Calculated properties

WC predicts that Sr2CuGa(11-20) surface (R3m) (4.3 Å film) (remark: doubtful: it includes the strain energy of another functional's geometry) has a surface formation energy of 0.78 J m-2. r²SCAN+SOC gives Ta3Pd2 (I4/mmm) (remark: doubtful: it includes the strain energy of another functional's geometry) a formation energy per atom of -0.31 eV/atom. DFT (PBEsol) predicts that Sn substituting for B in CuBS2 (I-42d) (1 in 8) has a theoretical largest energy gap near the Fermi level of 0.810 eV and a theoretical electronic gap between occupied and empty levels of 0.000 eV. Measurements on undoped CuBS2 (I-42d) find a band gap of 3.61 eV (powder, UV-Vis diffuse reflectance). r²SCAN+rVV10 gives substitutional chromium on the molybdenum site (Cr_Mo) (site 1 of 3) in Mo3SnS7Te (P3m1) (1 in 9) a cell length a of 3.326 Å, a c of 25.02 Å, an average distance from the dopant site to its 6 nearest neighbors of 2.386 Å and a per-atom volume change ΔV/V_0 of -0.011 %.